First-principles data

Calculations on SrTiO3 (perovskite, 8 f.u. cell, 4 Ba in place of Sr) (one quasi-random cell, (001) film clamped to the lattice of LaNiO3, space group P42mc, pseudocubic axes a ≤ b) with r2SCAN+rVV10 (remark: not checked against measurements; functionals give different forms of the perovskite cell; for one orientation of the dopants) yield an a-axis length of 3.806 Å, a lattice parameter b of 3.806 Å, a c-axis length of 4.239 Å, a cell volume per formula unit of 61.40 Å3 and a mean metal–anion–metal bridging angle between octahedra of 167.3 degrees.

With DFT-LDA, we obtain for a (001) superlattice of anatase TiO2 and ZrO2 (1 and 1 cation planes in turn, stress-free, space group C2, the ideal anatase cell's axes a ≤ b) (remark: not checked against measurements) an a-axis length of 3.872 Å, a lattice parameter b of 3.872 Å, a c-axis length of 10.017 Å, a cell volume per formula unit of 37.55 Å3 and a maximum lattice angle deviation from 90° of 0.6 degrees.

With r²SCAN, we obtain for strontium- and zirconium-codoped wurtzite AlN, with 4.17% and 4.17% of cation sites occupied, respectively (stress-free, one quasi-random Al44Sr2Zr2N48 cell) (remark: not checked against measurements) a cell length a of 3.166 Å and a unit-cell parameter c of 5.032 Å.

Calculations on Hf2Pd [I4/mmm] with r²SCAN yield a cell length a of 3.268 Å and a c-axis length of 10.825 Å. Experimentally, it has a = 3.251, c = 11.061 Å (X-ray powder diffraction).

With GGA-PBEsol, we obtain for Gd-doped wurtzite Al0.83Sc0.17N with Gd on 16.7% of cation sites (stress-free, one quasi-random Al32Sc8Gd8N48 cell) (remark: not checked against measurements) a cell length a of 3.315 Å and a unit-cell parameter c of 5.097 Å.

With GGA-PBEsol, we obtain for B4 ZnO with 2.08% S occupancy of the anion site (stress-free, Zn48O47S cell) (remark: not checked against measurements) a cell length a of 3.240 Å and a unit-cell parameter c of 5.233 Å.

With r²SCAN, we obtain for wurtzite GaN with Y on 8.33% of the cation sites (stress-free, one quasi-random Ga44Y4N48 cell) (remark: not checked against measurements) a cell length a of 3.239 Å and a unit-cell parameter c of 5.222 Å.

Calculations on Y/F co-substituted rutile TiO2 (1 Ti-site Y and 1 O-site F per 8 f.u.) (lowest arrangement found, stress-free, space group Cm, the ideal rutile cell's axes a ≤ b) with DFT-LDA (remark: not checked against measurements) yield an a-axis length of 4.635 Å, a lattice parameter b of 4.635 Å, a c-axis length of 2.997 Å, a cell volume per formula unit of 32.17 Å3 and a maximum lattice angle deviation from 90° of 2.5 degrees.

With DFT-LDA, we obtain for TiO2 (anatase, 16 f.u.) with Y on 1 of the Ti sites and 1 H in interstitial positions (lowest arrangement found, stress-free, space group Pm, the ideal anatase cell's axes a ≤ b) (remark: not checked against measurements; its symmetry isn't settled) an a-axis length of 3.759 Å, a lattice parameter b of 3.762 Å, a c-axis length of 9.651 Å, a cell volume per formula unit of 34.12 Å3 and a maximum lattice angle deviation from 90° of 0.4 degrees.

With r²SCAN, we obtain for ZB GaN containing 8.33% zinc and 8.33% hafnium (cation basis) (stress-free, one quasi-random Ga40Zn4Hf4N48 cell) (remark: not checked against measurements) a cell length a of 4.544 Å.

With r2SCAN+rVV10, we obtain for GaN with 8.33% cation-site Y doping in the layered-hexagonal (h-BN-type) phase, layers held planar (clamped to the wurtzite phase's (0001) plane at +2% biaxial strain, one quasi-random Ga44Y4N48 cell) (remark: not checked against measurements) a cell length a of 3.296 Å and a unit-cell parameter c of 4.881 Å.

Calculations on Ruddlesden-Popper Sr3Ti2O7 ((001) film at -1% biaxial strain, space group I4/mmm, the ideal Ruddlesden-Popper cell's axes a ≤ b) with DFT-LDA (remark: not checked against measurements; its symmetry isn't settled) yield an a-axis length of 3.811 Å, a lattice parameter b of 3.811 Å, a c-axis length of 20.164 Å, a cell volume per formula unit of 146.44 Å3 and a mean metal–anion–metal bridging angle between octahedra of 178.5 degrees.